Simulation summary

Task: estimate the DFT-r2SCAN result for the (100) facet of RhAu₈ (space group I4/mmm, no. 139).
Answer: WF 5.07 eV

Experimentally, Cd0.8Zn0.2Te (alloy, F-43m) has an optical gap of 1.57 eV (300 K, transmission cut-on energy, optical transmission).
Task: estimate the DFT-HSE06 result for ordered Cd₀.₈Zn₀.₂Te (space group R3m, no. 160).
Answer: theoretical bandgap energy 1.57 eV

Task: estimate the G0W0 from r²SCAN (with r²SCAN's spin-orbit coupling added) result for AgCdGaTe₃ (space group Cm, no. 8).
Answer: theoretical smallest direct gap from G0W0 with spin-orbit coupling 0.72 eV and theoretical energy of the minimum direct gap above Eg in G₀W₀ with SO coupling 0.00 eV

Task: estimate the r²SCAN+D4 result for ZnC₅PO₃NH₆Cl₂ (space group P2₁/c, no. 14).
Answer: G 7 GPa and Young's modulus E 19 GPa

Q: What does r²SCAN+U give for CuMgP2O7 (space group P-1)?
A: The mean atomic volume is 10.7 A^3/atom.

Task: estimate the r²SCAN+U result for V₂WO₈ (space group Cm, no. 8).
Answer: ρ 4.82 g/cm3 and formation energy with respect to competing phases 23 meV/atom

Q: What does r²SCAN+DMFT at 600 K with a fixed double counting, paramagnetic give for Ta3Mo2Os (space group P-3m1) (double counting: fixed, bands: r2scan, kelvin: 600)?
A: The Eg (DMFT, paramagnetic) is 0.0 eV, the mass renormalisation factor within DMFT is 1.05, the Sommerfeld parameter γ per f.u. in dynamical mean-field theory (DMFT) is 8.8 mJ/(mol K²), the long-lived local magnetic moment (DMFT) is 0.10 μ_B and the instantaneous on-site magnetic moment m_inst (DMFT) is 1.671 μ_B.

Experiment gives HfSiS (P4/nmm) a volume of 16.52 Å³/atom (diffraction).
Task: estimate the DFT-r2SCAN result for HfSiS (space group P4/nmm).
Answer: mean atomic volume 16.6 A^3/atom